Simulation summary

At the r2SCAN level, tetragonal barium iron tantalate (space group P4/mmm, no. 123) (remark: not the ground state; doubtful: the k-mesh, or the interpolation on it, may be too coarse) shows a highest spin moment of any atom of 3.980 Bohr magnetons. According to PBEsol0, rhombohedral Al₃Cd₂CrO₈ (space group R3̄m, no. 166) ([112̄0]–[0001] shear strain: +3.38%) has a highest spin moment of any atom of 2.900 Bohr magnetons. According to HISS, monoclinic AgMnSe₄SnZn (space group C2, no. 5) (up-up-down spin configuration) has a highest spin moment of any atom of 4.314 Bohr magnetons. According to PBE+U, monoclinic Co₃F₆O₆V₄ (space group C2, no. 5) has a highest spin moment of any atom of 2.750 Bohr magnetons. According to PBEsol, Sr2FeWO6 (space group Fm-3m) (spins alternating (111) planes) has a highest spin moment of any atom of 0.000 Bohr magnetons and an E − EFM (reference started ferromagnetic) of -253.6 meV per Fe atom. Measurements on Sr2FeWO6 (P21/c) find an ordered moment of 3.86 μB (for Fe, 10 K, neutron powder diffraction). At the HSEsol level, rhombohedral CoO₆WY₂ (space group R3̄, no. 148) shows a highest spin moment of any atom of 2.031 Bohr magnetons. At the M05 level, monoclinic F₈Mg₂NiSr (space group P2/m, no. 10) (up-up-down spin configuration) shows a highest spin moment of any atom of 1.775 Bohr magnetons. At the v2-sregTM level, H6VO3F3 (space group R3m) (at 1.5 GPa) shows a highest spin moment of any atom of 1.823 Bohr magnetons. According to r2SCAN, tetragonal NiPt₂Zn (space group I4/mmm, no. 139) (spins antiparallel between neighbouring (110) planes) has a highest spin moment of any atom of 0.993 Bohr magnetons and a total energy minus that of the run with ferromagnetic starting moments of 11.97 meV per Ni atom. According to rev-vdW-DF2, α-O (space group C2/m) has a highest spin moment of any atom of 0.808 Bohr magnetons. According to HSE06, C6H18Cr2N12 (space group R-3) (at 2 GPa) has a highest spin moment of any atom of 2.717 Bohr magnetons. At the PBEsol level, rhombohedral Ba₄O₁₂Ru₂TaZr (space group R3̄m, no. 166) (under biaxial strain of +1% in the (0001) plane) shows a highest spin moment of any atom of 0.875 Bohr magnetons, a strain-induced change in total energy of 1.889 meV per atom and a mean biaxial stress (tension positive) of 2.147 GPa. At the r2SCAN+rVV10 level, 2H-cesium nickel fluoride (spin-polarized, FM) shows a highest spin moment of any atom of 1.730 Bohr magnetons. Experimentally, CsNiF3 (P63/mmc) has an ordered moment of 2.26 μB (for Ni, neutron diffraction). At the PBEsol+U level, monoclinic CaCoO₈S₂ (space group C2/m, no. 12) shows a highest spin moment of any atom of 2.726 Bohr magnetons. At the MGGAC level, orthorhombic Ag₂FeGeSe₄ (space group Pmn2₁, no. 31) (remark: not the ground state) shows a highest spin moment of any atom of 3.427 Bohr magnetons. At the PBEsol level, LiCrO2 (space group C2/m) shows a highest spin moment of any atom of 2.607 Bohr magnetons. In the lab, LiCrO2 (R-3m) shows an ordered moment of 2.68 μB (for Cr, neutron diffraction). According to HSE06, monoclinic CdMnS₂ (space group Cm, no. 8) (under biaxial strain of -1% in the (100) plane) has a highest spin moment of any atom of 4.400 Bohr magnetons. According to HSE06, VSe (space group P63/mmc) (-1.2% biaxial strain in the (10-10) plane) (remark: not the ground state) has a highest spin moment of any atom of 2.723 Bohr magnetons. At the r2SCAN level, hexagonal GeMnNi (space group P6₃/mmc, no. 194) (two-up, two-down spin sequence) shows a highest spin moment of any atom of 3.741 Bohr magnetons. At the BEEF-vdW level, monoclinic FeO₆RuSr₂ (space group C2/m, no. 12) (+0.5% uniaxial deformation along [100]) (remark: doubtful: the result may owe much to the strain of another method's geometry) shows a highest spin moment of any atom of 3.743 Bohr magnetons. At the HSE06+D3(BJ) level, rhombohedral Cl₆Cu₂Mo (space group R3̄, no. 148) (under biaxial strain of -1.5% in the (0001) plane) shows a highest spin moment of any atom of 1.780 Bohr magnetons. According to mBEEF, rhombohedral In₃O₆V (space group R3, no. 146) (spin-polarized, FM) has a highest spin moment of any atom of 1.894 Bohr magnetons. According to PBEsol+U, a sheet of INU has a highest spin moment of any atom of 1.630 Bohr magnetons. At the LDA level, trigonal Br₆CrMgRb (space group P312, no. 149) shows a highest spin moment of any atom of 2.750 Bohr magnetons.